DFT results

Sb6STe8 [Cm] by HSE06+D3 -> length of lattice vector a 7.296 Å, cell parameter along the b axis 12.65 Å, lattice constant c 10.51 Å, crystallographic density Dx 6.272 g/cc, average distance from each atom to its closest neighbor 2.905 Å, conventional unit-cell parameter β 103.2 °
MnGa2S2Se2 [C2] by r2SCAN meta-GGA -> length of lattice vector a 7.830 Å, cell parameter along the b axis 10.54 Å, lattice constant c 5.526 Å
ordered Zr0.5Ti0.5GeTe [P4mm], Bi_Zr center, 1-in-4 replacement by GGA-PBEsol -> length of lattice vector a 3.835 Å, lattice constant c 8.453 Å, average distance from the dopant site to its 9 nearest neighbors 3.069 Å, change in cell volume per atom 3.956 %
Ti3LaO7 [P2_1/m], S_O center (site 5 of 7), 1-in-28 replacement by r2SCAN meta-GGA -> length of lattice vector a 6.469 Å, cell parameter along the b axis 3.933 Å, lattice constant c 10.51 Å, average distance from the dopant site to its 3 nearest neighbors 2.372 Å, change in cell volume per atom 2.008 %
MnPt2Cu5 [Pbam] by r2SCAN meta-GGA -> length of lattice vector a 5.267 Å, cell parameter along the b axis 10.53 Å, lattice constant c 3.709 Å
Ag3PdSc4 [P4/mmm] by r2SCAN meta-GGA -> length of lattice vector a 3.366 Å, lattice constant c 13.69 Å
Al2Fe3Si3 [P-1] by r2SCAN meta-GGA -> length of lattice vector a 4.561 Å, cell parameter along the b axis 6.271 Å, lattice constant c 7.392 Å; vs measured: a = 4.618, b = 6.325, c = 7.481 Å (polycrystal, 98% dense, powder XRD, on the paper's own axes)
Heusler InAu2Ho by GGA-PBEsol -> length of lattice vector a 6.895 Å, crystallographic density Dx 13.65 g/cc, average distance from each atom to its closest neighbor 2.986 Å, minimum distance between any two atoms 2.986 Å; vs measured: a = 6.87 Å (diffraction)
HfTaC2 [P4/nmm] by r2SCAN meta-GGA -> length of lattice vector a 3.217 Å, lattice constant c 9.076 Å, crystallographic density Dx 13.56 g/cc, average distance from each atom to its closest neighbor 2.229 Å, minimum distance between any two atoms 2.204 Å; vs measured: Ta0.5Hf0.5C (alloy, rock salt, Fm-3m): density = 13.6 g/cm³ (X-ray diffraction)
AlB2-type zirconium boride, Sb_Zr center, Sb doping level: 6.25% by r2SCAN meta-GGA -> length of lattice vector a 3.165 Å, lattice constant c 3.592 Å, average distance from the dopant site to its 12 nearest neighbors 2.615 Å, change in cell volume per atom 0.987 %
KAgSe [P4/nmm], Au substituting for Ag, 1 in 8 by r2SCAN meta-GGA -> length of lattice vector a 4.563 Å, lattice constant c 7.723 Å, average distance from the dopant site to its 4 nearest neighbors 2.715 Å, change in cell volume per atom 2.871 %
Mg5Si3 [I4/mcm], Zn_Mg center (5-fold site), 1-in-40 replacement by GGA-PBEsol -> length of lattice vector a 6.737 Å, lattice constant c 13.45 Å, change in cell volume per atom -0.263 %
HfZrPtS6 [P3m1], N substituting for S (site 5 of 6), 1 in 24 by r²SCAN+D3(BJ) -> length of lattice vector a 3.593 Å, lattice constant c 16.84 Å, average distance from the dopant site to its 3 nearest neighbors 2.131 Å, change in cell volume per atom -1.284 %
vacancy-ordered double perovskite rubidium hexachlorohafnate [Fm-3m], Te_Hf center, 1-in-4 replacement by r2SCAN meta-GGA -> length of lattice vector a 10.22 Å, average distance from the dopant site to its 6 nearest neighbors 2.549 Å, change in cell volume per atom 0.844 %
ordered Mg0.5Cd0.25Zn0.25S [Cm] by r2SCAN meta-GGA -> length of lattice vector a 14.68 Å, cell parameter along the b axis 3.992 Å, lattice constant c 6.952 Å, crystallographic density Dx 3.274 g/cc, average distance from each atom to its closest neighbor 2.403 Å, conventional unit-cell parameter β 118.0 °
Ni2IrSb6 [P-31m] by r2SCAN meta-GGA -> length of lattice vector a 6.672 Å, lattice constant c 5.040 Å, crystallographic density Dx 8.889 g/cc, average distance from each atom to its closest neighbor 2.542 Å, minimum distance between any two atoms 2.529 Å
BNbO4 [F-43m], P_O center, 1-in-16 replacement by r2SCAN meta-GGA -> length of lattice vector a 7.471 Å, average nearest-neighbor distance at the doped site 2.070 Å, change in cell volume per atom -4.909 %
Cu3Au-type SnNi3, Zr_Ni center, 1-in-24 replacement by r2SCAN meta-GGA -> length of lattice vector a 3.731 Å, average distance from the dopant site to its 12 nearest neighbors 2.718 Å, change in cell volume per atom 3.473 %
Zr2Sn3S7Se3 [P1] by r²SCAN+D3(BJ) -> length of lattice vector a 3.710 Å, cell parameter along the b axis 8.836 Å, lattice constant c 11.52 Å
purple plague (gold dialuminide) [Fm-3m], Mn_Al center, 1-in-16 replacement by r2SCAN meta-GGA -> length of lattice vector a 6.017 Å, average distance from the dopant site to its 4 nearest neighbors 2.651 Å, change in cell volume per atom 0.585 %
zinc-blende HgSe [F-43m], Co substituting for Hg, 12.5% Co by r2SCAN meta-GGA -> length of lattice vector a 6.102 Å, average distance from the dopant site to its 4 nearest neighbors 2.463 Å, change in cell volume per atom -3.909 %
Ta2CN [P-6m2], Ti_Ta center (site 1 of 4), Ti doping level: 12.5% by r2SCAN meta-GGA -> length of lattice vector a 2.991 Å, lattice constant c 22.80 Å, average distance from the dopant site to its 6 nearest neighbors 2.198 Å, change in cell volume per atom -0.686 %
HgCd2BeTe4 [Pmm2] by r2SCAN meta-GGA -> length of lattice vector a 4.446 Å, cell parameter along the b axis 8.931 Å, lattice constant c 6.395 Å
NbCo [P63/mmc] by r2SCAN meta-GGA -> length of lattice vector a 5.005 Å, lattice constant c 7.701 Å
Al4W [Cm], Zr_W center (11-fold site), 1-in-9 replacement by r2SCAN meta-GGA -> length of lattice vector a 5.274 Å, cell parameter along the b axis 17.82 Å, lattice constant c 5.212 Å, average distance from the dopant site to its 11 nearest neighbors 2.849 Å, change in cell volume per atom 1.527 %
Ta2WMo5N8 [P3m1] by r2SCAN meta-GGA -> length of lattice vector a 2.856 Å, lattice constant c 23.05 Å
AlGa5As5Sb [Pm] by r2SCAN meta-GGA -> length of lattice vector a 7.039 Å, cell parameter along the b axis 4.065 Å, lattice constant c 9.954 Å
β-indium(II) selenide, Rh_Se center, 1-in-16 replacement by r²SCAN+rVV10 -> length of lattice vector a 4.030 Å, lattice constant c 16.17 Å, average distance from the dopant site to its 3 nearest neighbors 2.599 Å, change in cell volume per atom -4.288 %
MgLa2CBi [P4/mmm] by r2SCAN meta-GGA -> length of lattice vector a 5.343 Å, lattice constant c 4.465 Å
YbF3 (ytterbium(III) fluoride), slab cut parallel to the (010) plane, approximately 10 Å thick by GGA-PBEsol -> length of lattice vector a 4.622 Å, cell parameter along the b axis 6.070 Å, average distance from each atom to its closest neighbor 2.193 Å, thickness excluding van der Waals radii 9.245 Å
Ba2MgBi2 [Cmc21] by HSE06 hybrid DFT -> length of lattice vector a 5.002 Å, cell parameter along the b axis 18.68 Å, lattice constant c 8.642 Å, crystallographic density Dx 5.896 g/cc, average distance from each atom to its closest neighbor 3.194 Å, minimum distance between any two atoms 2.959 Å
ordered Sc0.5Al0.5N [C2/m], Sn_Al center (site 3 of 3), 1-in-8 replacement by r2SCAN meta-GGA -> length of lattice vector a 13.36 Å, cell parameter along the b axis 3.061 Å, lattice constant c 10.18 Å, average distance from the dopant site to its 6 nearest neighbors 2.180 Å, change in cell volume per atom 2.418 %